Computed values

When In6S7 (P21/m) is measured, the band gap is 0.75 eV (intrinsic dark conductivity).
Task: estimate the HSE result for In₆S₇ in #11.
Answer: calculated Eg^dir 0.81 eV and calculated band gap with SOC 0.81 eV

Task: estimate the r2SCAN+U result for Bi2Co4O9 in Pbam.
Answer: crystallographic density Dx 7.15 g cm⁻³ and energy relative to competing phases 61 meV per atom

Q: What does Boltzmann equation in PET-MAD, on a structure that the potential relaxed and DFT didn't give for MgZnTe2 in P-4m2 (temperature: 300)?
A: The average phonon thermal conductivity at room temperature from Boltzmann transport with an ML potential is 14.73 W/m·K, the κL along the highest-κL direction (BTE, MLIP, 300 K) is 15.68 W/m·K, the lattice contribution to the thermal conductivity at room temperature, minimized over direction (Boltzmann equation, ML interatomic potential) is 12.84 W/m·K, the lattice thermal conductivity anisotropy ratio κ_max/κ_min at room temperature (BTE, machine-learned potential) is 1.22, the average lattice thermal conductivity without isotope scattering at room temperature from the Boltzmann transport equation with a machine-learned interatomic potential is 15.37 W/m·K and the avg. phonon linewidth/frequency (300 K, BTE, ML potential) is 0.82 %.

Q: What does r2SCAN+rVV10 give for ScDy₄S₇ in #12?
A: The ΔHf is -2.4 eV/atom.

Q: What does r²SCAN give for the (100) surface plane of FeSi-type GaPd?
A: The surface energy per unit area is 1.2 J/m2.

Q: What does r²SCAN give for Mg₂GeS₄ in #63?
A: The volume per atom is 24 Å³/atom.

Q: What does r²SCAN give for the (11-20) surface plane of Ta₅N₆ in #193?
A: The surface energy per unit area is 2.3 J/m2.

Q: What does r2SCAN+U give for Tl2RuO4 in Pnma?
A: The volume per atom is 19 Å³/atom.